Computed values

We ran PBEsol on Pt6GeSi2 (Fmmm) and found that its V/N is 16 Å³ per atom.

We ran HLE17 on Ba2Ni3PtP8 (P-4m2) and found that its density of states N(E) averaged over approximately E_F ± 0.4 eV is 0.367 states/eV per atom.

We ran PBEsol on K2NaGeOF5 (I4mm) and found that its hole effective mass (harmonic mean over directions) is 2.473 mₑ.

We ran rev-vdW-DF2 on Ag2MoBr6 (R-3) (+1% uniaxial strain along [11-20], other dimensions held) and found that its density of states N(E) averaged over approximately E_F ± 0.2 eV is 0.524 states/eV per atom, its near-E_F spin polarization is 99.87 %, its max. atomic spin moment m_s is 1.774 Bohr magnetons, its energy difference ΔE with respect to the unstrained lattice is 0.237 meV/atom and its uniaxial stress (tension positive) is 0.406 GPa.

When SnSiO4 (P312) (biaxially strained by +3% in the (0001) plane, cell otherwise fixed) is calculated with r2SCAN, the energy difference ΔE with respect to the unstrained lattice is 18.49 meV/atom and the average in-plane stress (tensile positive) is 5.040 GPa.

We ran r2SCAN on Co3CuAl3 (R3m) (-1.5% uniaxial strain along [0001]) and found that its theoretical energy gap is 0.0 eV.

We ran r2SCAN on Cu2NiSn (P4/nmm) and found that its lowest zone-center optical phonon frequency (negative if imaginary) is 96.16 cm^-1.

When Mo2Cr3Fe (R-3m) (on the lattice of Nb2Cr3Fe) is calculated with PBEsol, the net magnetic moment μ is 0.2 μB per atom.

When copper cadmium tin selenide (Amm2) is calculated with TM, the density of states N(E) averaged over approximately E_F ± 0.4 eV is 0.307 states/eV per atom.

When KIrTe2 (P-3m1) is calculated with SevenNet-0 (machine-learned potential), the formation energy is -0.5 eV/atom.

When cobalt monogermanide (P63/mmc) (initial space group P63/mmc) is calculated with r²SCAN+rVV10, the formation energy is 0.0 eV/atom.

We ran r²SCANh on GdCuOSe (P4/nmm) and found that its max. atomic spin moment m_s is 6.779 Bohr magnetons.

When CdHgZn3Se5 (Imm2) (+2% biaxial strain in the (001) plane) is calculated with mBJ, the theoretical min. direct gap is 1.739 eV.

We ran TM on CaLaY2Te4 (Imma) (Imma chemical order, 62% hetero-pairs) and found that its formation energy is -1.5 eV/atom.

We ran r2SCAN on Rb2SnClBr5 (I4mm) and found that its formation energy is -1.6 eV/atom.

We ran r2SCAN on CrFeIr2 (Pmmm) ((001) in-plane biaxial strain of +3%) and found that its net magnetic moment μ is 1.5 μB per atom.

We ran r²SCAN+D3(BJ) on LiH3O2 (C2/m) (remark: doubtful) and found that its hole effective mass (harmonic mean over directions) is 3.185 mₑ.

When CsRb3Cu2Sn2 (Pm) ((010) in-plane biaxial strain of +1%) is calculated with HSE03, the theoretical energy gap is 0.0 eV.

When Hf4GaGeSi2 (P-6m2) is calculated with PBEsol, the V/N is 19 Å³ per atom.

When Cs2RbRhO6 (Fm-3m) ((001) in-plane biaxial strain of +1%) is calculated with PBEsol, the energy difference ΔE with respect to the unstrained lattice is 1.039 meV/atom and the average in-plane stress (tensile positive) is 0.897 GPa.

We ran r2SCAN on Hf4Zr2FeAs2 (Amm2) (-2% [010] uniaxial strain) and found that its density of states N(E) averaged over approximately E_F ± 0.2 eV is 0.839 states/eV per atom, its energy difference ΔE with respect to the unstrained lattice is 4.339 meV/atom and its uniaxial stress (tension positive) is -3.269 GPa.

When chromium ditelluride (Pnnm) ((001) in-plane biaxial strain of +0.5%) is calculated with PBEsol+SOC (remark: not the ground state), the density of states N(E) averaged over approximately E_F ± 0.2 eV is 0.552 states/eV per atom, the max. atomic spin moment m_s is 2.336 Bohr magnetons and the largest magnitude of the atomic orbital moment μ_L is 0.005 Bohr magnetons.

When PdPtGe (P63mc) is calculated with r2SCAN, the formation energy is -0.5 eV/atom.

When V3PtB4 (Pmmm) (+3% biaxial strain in the (001) plane) is calculated with PET-OMAD-S (machine-learned potential), the V/N is 10 Å³ per atom.

When InGeTe3 (P-31m) (-0.5% biaxial strain in the (0001) plane) is calculated with HSE06, the theoretical energy gap is 0.9 eV.

As measured, HfGe2 (Cmcm) has a volume of 18.03 Å³/atom (diffraction). We ran vdW-DF3-opt2 on hafnium digermanide (P6/mmm) and found that its V/N is 19 Å³ per atom.

When LaLu5Ru4Ni2 (I4/mmm) is calculated with vdW-DF-cx (remark: doubtful: it includes the strain energy of another functional's geometry), the formation energy is -0.4 eV/atom.

In the lab, unstrained VPt3 (I4/mmm) shows a volume of 14.58 Å³/atom (diffraction). We ran PBEsol on TiAl3-type VPt3 ((100) in-plane biaxial strain of +0.75%) and found that its V/N is 14 Å³ per atom.

We ran r2SCAN on SrCaRu2O6 (P4/mmm) (remark: doubtful: two programs disagree under PBEsol) and found that its k (193 nm) is 1.298.

We ran PET-MAD-S 1.6 (machine-learned potential) on In4AlAs2Sb3 (Imm2) and found that its formation energy is -0.3 eV/atom.

When HgMg2SeTe2 (C222) is calculated with r²SCAN+SOC, the hole effective mass (harmonic mean over directions) is 0.456 mₑ.

We ran AM05 on BaMg2LaMn (P4/mmm) and found that its formation energy is 0.2 eV/atom.